Simulation summary

Crystal	Symmetry	experiment	Functional	Cell volume per atom [Å³ per atom]
Y7B3	No. 186	-	r2SCAN	24
Fe2AsSe3	Pm	-	r2SCAN	16
LaMg3N3	Pc	-	r2SCAN	14
GaPtSi2	No. 164	-	r2SCAN	18
ZrRhSbSe5	No. 11	-	r2SCAN+rVV10	26
GaKH4	No. 62	volume 15.26 Å³/atom (diffraction)	r2SCAN	15
Ru4Ti3PtSr4K4O24	No. 215	-	r2SCAN	12
Ga3Ni2Co11	No. 166	-	r2SCAN	11